First-principles data

According to PET-OMat-S (machine-learned potential), wurtzite cadmium oxide (+2% (11-20) biaxial strain) has an elastic strain energy of 4.260 meV per atom and a ⟨σ∥⟩ (tension positive) of 1.974 GPa.
At the PET-OMat-S (machine-learned potential) level, Pb3ZrNb2O9 (Cmmm, #65) (+0.8% (001) biaxial strain) shows an elastic strain energy of 1.859 meV per atom and a ⟨σ∥⟩ (tension positive) of 2.562 GPa.
At the PBE+U level, CrMn6SbO12 (C2/m, #12) shows an a-axis lattice constant of 10.36 Å, a cell length b of 7.924 Å, a lattice parameter c of 7.230 Å and a ∠(a, c) of the conventional cell of 133.0 deg.
According to WC, PdAuAg6 (P4/mmm) (-2.4% biaxial strain in the (001) plane) has a calculated Eg of 0.00 eV.
At the DFT (PBEsol) level, SiO2 (P6222) (at 4 GPa) shows a lowest zone-center optical phonon frequency (negative if imaginary) of -109.3 cm-1 and a ⟨ε∞⟩ of 2.389. Measurements on SiO2 (α-quartz, P3121) at ambient pressure find an electronic permittivity of 2.4.
At the DFT (PBE) level, InGaO3 (Cm) (-2% uniaxial strain along [010]) (remark: doubtful) shows a hole conductivity effective mass (directional harmonic mean) of 1.934 mₑ.
According to DFT-LDA, iron (Fe) (Im-3m, #229) (starting from a body-centered cubic lattice) has an electronic DOS in a window of about ±0.2 eV centered on the Fermi energy of 1.044 states/eV per atom, a Fermi-surface average of vF of 4.201 10⁵ m/s, an isotropic shear modulus μ (Hill approximation) of 118.8 GPa, a Young's modulus (Voigt–Reuss–Hill average) of 308.6 GPa, an elastic stiffness coefficient c11 of 363.1 GPa and an elastic stiffness coefficient c12 of 200.6 GPa. As measured, it has a shear modulus of 80 GPa (99.9+% purity), a Young's modulus of 211.4 GPa (293 K, soft), a C11 of 237 GPa (α, bcc, single crystal, 298 K) and a C12 of 140 GPa (α, 298 K).
According to vdW-DF-C09, nickel bromide (NiBr2) (P42/mnm, #136) (remark: doubtful) has a volume per atom of 20.4 Å3/atom. As measured, NiBr2 (R-3m) has a volume of 24.21 Å³/atom (diffraction).
At the GFN1-xTB (tight binding) level, PbSi9 (I-4, #82) (+1.8% [110]/[001] shear strain) (remark: doubtful: the gap is so narrow that the bands may be inverted) shows a me* of 0.66 mₑ.
According to MACE-MPA-0 (machine-learned potential), GeHf2O6 (C222) (remark: without LO-TO splitting) has a maximum zone-center phonon frequency (no LO-TO splitting) of 894 cm-1.
At the SevenNet-l3i5 (machine-learned potential) level, Ti3Co5 (Im-3m, #229) shows an isotropic shear modulus μ (Hill approximation) of 39.00 GPa, a Young's modulus (Voigt–Reuss–Hill average) of 108.5 GPa, an elastic stiffness coefficient c11 of 190.5 GPa, an elastic stiffness coefficient c12 of 152.8 GPa, an elastic stiffness coefficient c44 of 63.20 GPa and a Poisson's ratio (Voigt–Reuss–Hill average) of 0.391.
According to PET-OMAD-S+D3(BJ) (machine-learned potential), AsPSe3 (C2/m, #12) has a volume per atom of 20.2 Å3/atom.
At the B3LYP level, barium fluoride (BaF2) (Fm-3m, #225) (at the lattice parameters of SrF2) shows a calculated Eg of 9.77 eV. When unstrained BaF2 (fluorite, Fm-3m) is measured, the band gap is 10.59 eV (low temperature).
At the DFT (PBEsol) level, W3MoGeSi7 (Imm2, #44) (-1.2% (001) biaxial strain) shows a volume per atom of 13.3 Å3/atom.
At the hybrid DFT (HSE06) level, BaSrHf2O6 (Amm2) shows a calculated Eg of 4.42 eV.
At the PBE+D3(BJ) level, NbVSe4 (P-6m2) shows an electronic DOS in a window of about ±0.2 eV centered on the Fermi energy of 0.581 states/eV per atom, a spin polarization near EF of -17.54 % and a largest on-site spin moment of 0.897 μB.